First-principles data

MN15 gives BaLa2Se4 (Fd-3m) a theoretical band gap of 4.16 eV.

DFT-HSE06 predicts that tetragonal ordered CaCdSi0.25Ge0.75 (No. 107) has a theoretical band gap of 0.00 eV.

When MgSnN2 (alloy, Fm-3m) is measured, the band gap is 2.3 eV. DFT-HSE06 gives tetragonal magnesium tin nitride (MgSnN2) (No. 122) a theoretical band gap of 2.22 eV.

DFT (LDA) gives rhombohedral tetraarsenic triselenide (As4Se3) (No. 166) (at 6 GPa) a theoretical band gap of 0.00 eV.

When ZnGeP2 (I-42d) is measured, the band gap is 2.2 eV (chalcopyrite, 0 K, direct). DD-RSH-CAM gives chalcopyrite ZnGeP2 (I-42d) a theoretical band gap of 1.87 eV.

DFT (LDA) predicts that trigonal Si3C (No. 164) (+3% uniaxial strain along [11-20]) has a theoretical band gap of 0.00 eV.

DFT-PBEsol predicts that trigonal ordered Mg0.5Zn3.5SO3 (No. 156) has a theoretical band gap of 1.22 eV.

r2SCAN+D3(BJ) gives rhombohedral yttrium sesquiselenide (Y2Se3) (No. 166) a theoretical band gap of 2.11 eV.